Simulation summary

Task: estimate the DFT (LDA) result for HfTiNbGe (P4mm, No. 99).
Answer: electronic DOS in a window of about ±0.2 eV centered on the Fermi energy 0.718 states/eV per atom and average electron speed at the Fermi level 3.550 10⁵ m/s

Q: What does mBEEF give for CZTS (P-42c, No. 112) (remark: doubtful: it includes the strain energy of another functional's geometry)?
A: The formation energy per atom is -0.50 eV atom⁻¹.
As measured, Cu2ZnSnS4 (I-4) has a formation enthalpy of -467.6 kJ/mol.

Task: estimate the DFT-PBEsol result for α-vanadium(V) oxide (Pmmn, No. 59) (+1.5% [001]/[010] shear strain).
Answer: calculated energy gap 1.77 eV
As measured, unstrained V2O5 (Pmmn) has a band gap of 2.23 eV.

Q: What does SevenNet-0 (machine-learned potential) give for Ga2Al2NP3 (P3m1, No. 156)?
A: The formation energy per atom is -0.44 eV atom⁻¹.

Q: What does PET-MAD-S 1.6 (machine-learned potential) give for Ti2PBi (P6_3/mmc, No. 194)?
A: The softest optical mode frequency at q = 0 (negative if unstable) is 73.70 1/cm.

Q: What does DFT-PBEsol give for CoPt6Sn (P4/mmm)?
A: The compression modulus is 244 GPa.

Q: What does DFT (LDA) give for CoAuAgSn2 (P3m1, No. 156) (moments aligned ferromagnetically) (remark: doubtful: it includes the strain energy of another functional's geometry)?
A: The formation energy per atom is 0.09 eV atom⁻¹.

Task: estimate the r²SCAN+rVV10 result for SnTiSe2Te2 (P3m1, No. 156) (1.5 GPa).
Answer: atomic volume 26.2 Å³ per atom

Task: estimate the DFT (r2SCAN) result for MoNi5Si6 (P4mm, No. 99) (remark: without LO-TO splitting).
Answer: highest Γ-point phonon frequency 434 1/cm

Task: estimate the hybrid DFT (HSE06) result for Al5As3Se3 (Pmm2, No. 25).
Answer: formation energy per atom -0.80 eV atom⁻¹

Q: What does LAK give for KCdGeO3F (P-6m2)?
A: The formation energy per atom is -1.70 eV atom⁻¹.

Task: estimate the TM result for V4CrIr5 (P4/mmm) (remark: doubtful: it includes the strain energy of another functional's geometry).
Answer: formation energy per atom -0.42 eV atom⁻¹